Calculated properties

* GeSb₂Se₄ in R3m, sheet, layer count 1: DFT-LDA (remark: doubtful) CBM depth below vacuum 5.88 eV
* AlAu, (100) film, slab thickness of about 13 Å: DFT (PBE) WF 4.34 eV
* (111)-oriented Cu3Au-type Pt₃Sc surface, 4.6 Å slab: AM05 WF 4.61 eV
* PtS₂Se₂Zr in P3m1, vanadium atom occupying a zirconium lattice site, 1 of 4 replaced: rev-vdW-DF2 energy of substitution 2.52 eV
* (100)-oriented orthorhombic PtSi surface, 11.2 Å slab: optB86b-vdW WF 5.14 eV; vs experimental value: PtSi (Pnma): work function = 5.4 eV (300 K)
* HfSSe in P3̄m1, point defect V(Se) (q = 0), 24 atoms/cell: PBE+D3(BJ) (remark: doubtful: the moment doesn't fit the electron count, so bands are partly filled on this k-mesh) total magnetic moment per cell 1.451 Bohr magnetons, maximum site-projected spin moment 0.218 Bohr magnetons
* Al₂Au₂Th in P4/nmm, point defect La(Th), 10% La doping: r2SCAN meta-GGA density of electronic states g(E) within roughly 0.4 eV on either side of the Fermi level 0.416 states/eV per atom
* (101̄0)-oriented BiPd surface in P6₃/mmc, 11.1 Å slab: PW91 (remark: doubtful: it includes the strain energy of another functional's geometry) specific surface energy 0.65 J/m²
* willemite-II Si3N4 in I-43d: DFT (PBEsol) cell volume per atom 9.6 Å3/atom; vs experimental value: Si3N4 (P63/m): volume = 10.42 Å³/atom (diffraction)
* alpha-GeSe in Pnma, sheet, layer count 1: rev-vdW-DF2 average distance from each atom to its closest neighbor 2.542 Å, thickness t measured between outermost atomic centres 2.589 Å, unit-cell parameter a 3.958 Å, b lattice parameter 4.241 Å
* BaO₆PbSnTi in Pm: DFT (PBE) average electron effective mass 0.53 m0
* 3C-SiC in F-43m, (110) surface, 12.3 Å film, hydrogen-capped: rSCAN CBM depth below vacuum 3.13 eV